Computed values

With DFT (PBE), we obtain for a neutral sulfur antisite on the tungsten site in WMoS2Se2 (space group #8) (periodic cell with 36 atoms) a max. atomic spin moment m_s of 0.000 μ_B. With DFT (PBEsol), we obtain for ZrPtSi2 (zirconium platinum silicide) (space group #26) a mean atomic volume of 16.2 Å³/atom. With DFT (PBEsol), we obtain for Si substituting for Sb (site 4 of 4) in Al3AsSb2 (space group P3m1) (6.25% Si) a calculated largest energy gap near the Fermi level of 0.244 eV and a calculated HOMO-LUMO energy gap ΔE_HL of 0.000 eV. With WC, we obtain for the (010) surface of InGa2Al3As6 (space group Cm) (6.1 Å film) an electron affinity (EA) of 4.91 eV. With DFT (PBE), we obtain for cubic calcium difluoride a mean atomic volume of 14.0 Å³/atom. Measurements on CaF2 (Fm-3m) find a volume of 13.50 Å³/atom (100 K, diffraction). With rigid-ion Morse (force field), we obtain for SnGeSi4O12 (space group C2) a mean atomic volume of 14.3 Å³/atom. Calculations on Pd3P2S8 (palladium thiophosphate) (space group #164) with PET-OMat-S+D3(BJ) (machine-learned potential) yield a formation enthalpy of -0.36 eV per atom. Calculations on CdHgSeTe (11-20) (space group #160) (8.9 Å thick layer) with DFT (PBEsol) yield an ionization energy of 5.27 eV.